[DFT (r2SCAN)] orthorhombic molybdenum nickel boride: cell volume per atom = 10.2 Å^3/atom [experiment: volume 10.23 Å³/atom (diffraction)]
[DFT-PBEsol] ErIr2La (#123): cell volume per atom = 20.3 Å^3/atom